First-principles data

We ran r²SCAN on Sc2CrGa3 [P63/mmc] and found that its volume is 17.2 Å³ per atom.

When RbCoNbSe3 [P21/m] is calculated with r²SCAN, the volume is 24.5 Å³ per atom.

We ran r²SCAN on PdNbTi3 [C2/m, monoclinic] and found that its volume is 16.6 Å³ per atom.

We ran r²SCAN on Rb2TlRhF6 [Fm-3m] and found that its volume is 18.8 Å³ per atom.

When AlZn6CuBa2 [R-3m, rhombohedral] is calculated with r²SCAN, the volume is 21.7 Å³ per atom.

We ran r2SCAN+rVV10 on PaRbCs2S4 [P2/m, monoclinic] and found that its volume is 33.2 Å³ per atom.

When Gd4Si3S12 [R3c, rhombohedral] is calculated with r²SCAN, the volume is 21.4 Å³ per atom. Measurements on Gd4Si3S12 (P21/c) find a volume of 22.93 Å³/atom (diffraction).

When LiUI4 [C2/m] is calculated with r2SCAN+rVV10, the volume is 38.9 Å³ per atom.